DFT results

Br6Rb2U (space group No. 225), under biaxial strain of +1.5% in the (001) plane by PET-OMat-S (machine-learned potential) → strain energy 0.640 meV/atom, direction-averaged in-plane stress σ_ip (positive for tension) 0.165 GPa
AlBaBr6 (space group No. 225), at 6 gigapascals by MS-B86bl → volume 37.9 Å3/atom
Ag6GeSO8 (space group I41/amd), -1% biaxial strain in the (001) plane by DFT (r2SCAN) → volume 13.8 Å3/atom [measured: unstrained Ag6GeSO8 (I41/amd): volume = 14.42 Å³/atom (diffraction)]
AgAl2Cu4 (space group No. 160) by EAM (force field) (remark: without LO-TO splitting) → maximum zone-center phonon frequency (no LO-TO splitting) 273 1/cm